Calculated properties

According to SevenNet-l3i5+D3(BJ) (machine-learned potential), Mo2SSe2Te in Pm ((001)-plane biaxial strain: -2%) has a lowest optical phonon frequency at Γ (imaginary shown as negative) of 85.10 1/cm.
According to hybrid DFT (HSE06), Ba2Zn4AlGaPb2 in Amm2 has an E_form of -0.33 eV per atom.
At the mBEEF level, Na2AgCuTe2 in P-6m2 shows an E_form of -0.59 eV per atom.
According to DFT (PBEsol), LaIr2B2N in I4/mmm (uniaxial ε_[001] = +1.6%, ε⊥ = 0) has a density of states N(E) averaged over approximately EF ± 0.2 eV of 0.204 states/eV per atom, an E_strained − E_unstrained of 3.662 meV atom⁻¹ and a uniaxial tensile stress (negative in compression) of 5.762 GPa.
According to DD-r2SCANH, As4O7 in P-1 has a calculated energy gap of 4.89 eV.
According to DFT (PBEsol), Ta6GeSi2 in P-62m has an E_form of -0.38 eV per atom.
At the rSCAN level, ZrTaGa4Al6 in I-42m (remark: doubtful: it includes the strain energy of another functional's geometry) shows an E_form of -0.20 eV per atom.
According to WC, HgZn3SeS3 in Pmm2 (remark: doubtful: it includes the strain energy of another functional's geometry) has an E_form of -0.61 eV per atom.
At the DFT (r2SCAN) level, wurtzite ZnTe in P63mc ((10-10)-plane biaxial strain: +1.5%) shows a volume per atom of 29.1 A^3/atom. Experimentally, unstrained ZnTe (P63mc) has a volume of 27.59 Å³/atom (diffraction).
According to DFT (r2SCAN), chalcopyrite-type CuPN2 ((110)-plane biaxial strain: -1.6%) has a lowest optical phonon frequency at Γ (imaginary shown as negative) of 111.8 1/cm, an orientationally averaged electronic relative permittivity εr,∞ of 6.052 and a direction-averaged n(0) of 2.460.
At the SevenNet-0 (machine-learned potential) level, NaScO2 in R-3m (at 12 GPa) (remark: doubtful: it relaxed to a cell whose proportions differ from the given one's by over 8%; without LO-TO splitting) shows a highest optical phonon frequency at Γ of 800 1/cm.
At the r2SCAN+D3(BJ) level, Tl4O4ClFI2 in Fmm2 shows an average bond length from F to its 2 closest atoms of 2.278 Å.
At the DFT (PBEsol) level, Ca4AsPF2 in Pmm2 shows a bulk modulus K of 57 GPa.
According to DFT (PBEsol), Cu2Ge4Sb5As in Cm (remark: without LO-TO splitting) has a highest optical phonon frequency at Γ of 258 1/cm.
At the PET-MAD-S 1.6+D3(BJ) (machine-learned potential) level, Cd2SnO4 in Pbam shows a volume per atom of 12.6 A^3/atom. Experiment gives it a volume of 12.51 Å³/atom (diffraction).
At the WC level, K2HgSe in Fm-3m shows an E_form of -0.75 eV per atom.
According to DFT (r2SCAN), Al in Fm-3m (-1.2% [111] uniaxial strain) has a density of states N(E) averaged over approximately EF ± 0.2 eV of 0.348 states/eV per atom, an average Fermi velocity of 15.38 10⁵ m/s, a polarization-averaged intraband plasma energy of 12.38 eV, an ωp (basal plane) of 12.49 eV, a ħω_p,c of 12.18 eV and a (ρλ)_avg over directions of 5.288 10⁻¹⁶ Ω m². As measured, unstrained Al (Fm-3m) has a plasma energy of 12.5 eV (298 K, intraband Drude strength, optical), a plasma energy of 12.5 eV (Drude fit to optical data) and a product of resistivity and mean free path of 7.6 10⁻¹⁶ Ω m² (single crystal, by Fuchs' model, residual resistivity against thickness).
At the DFT (PBEsol) level, BaPtZn2 in R-3m (remark: without LO-TO splitting) shows a highest optical phonon frequency at Γ of 188 1/cm.
At the PBEsol+D3(BJ) level, In3P2Sb in I-4m2 (remark: doubtful: it includes the strain energy of another functional's geometry) shows an E_form of -0.06 eV per atom.
At the DFT (r2SCAN) level, Cd3Zn4Se7 in R3m shows a lowest optical phonon frequency at Γ (imaginary shown as negative) of 21.18 1/cm, a Tr(κL)/3 at 300 K of 4.888 W/(m K), a lattice thermal conductivity κ⊥ (normal to c) at 300 K of 5.253 W/(m K), a lattice thermal conductivity in the c direction at 300 K of 4.157 W/(m K) and an isotopically pure lattice thermal conductivity κ_pure at 300 K, averaged over x, y and z of 5.013 W/(m K).
According to DFT (PBEsol), wurtzite CdSe (uniaxial ε_[1-100] = +2%, ε⊥ = 0) has an E_strained − E_unstrained of 2.301 meV atom⁻¹ and a uniaxial tensile stress (negative in compression) of 1.435 GPa.
According to hybrid DFT (HSE06), Al3NiPt4 in I4/mmm has an E_form of -0.98 eV per atom.
According to PET-OMAD-S (machine-learned potential), CdSnSTe in Pmm2 has a volume per atom of 27.1 A^3/atom.
At the PET-OMat-S (machine-learned potential) level, BaZnS2 in R-3m shows a volume per atom of 38.0 A^3/atom.
At the LDA (VWN) level, MoNiSi2 in P4/nmm shows a density of states N(E) averaged over approximately EF ± 0.2 eV of 0.233 states/eV per atom.
At the N12 level, SrCu2Cd in R-3m shows a calculated energy gap of 0.00 eV.
According to DFT (r2SCAN), NbAgCo3Ni in R3m (remark: doubtful) has a bulk modulus K of 189 GPa.
At the PET-OMAD-S (machine-learned potential) level, LuIn2Al in P4/mmm shows an elastic stiffness coefficient c44 of 39.45 GPa, a ν (Hill average) of 0.318, a vL (polycrystal) of 3.674 km s⁻¹, a transverse sound velocity vt of the polycrystalline aggregate of 1.897 km s⁻¹ and an elastic-constant Debye temperature TD of 227.2 K.
According to rVV10, IrN2 in P21/c (-2.4% [010] uniaxial strain) has a calculated energy gap of 0.34 eV.
According to DFT (r2SCAN), Zn2HgSeTe2 in Cm has a hole effective mass (harmonic mean over directions) of 0.167 m_0.
According to r2SCAN+rVV10, YCoAl5 in P4/mmm (+2% [100] uniaxial strain) has a volume per atom of 17.2 A^3/atom.
At the hybrid DFT (HSE06) level, WCu2 in I4/mmm shows a lowest optical phonon frequency at Γ (imaginary shown as negative) of 138.7 1/cm.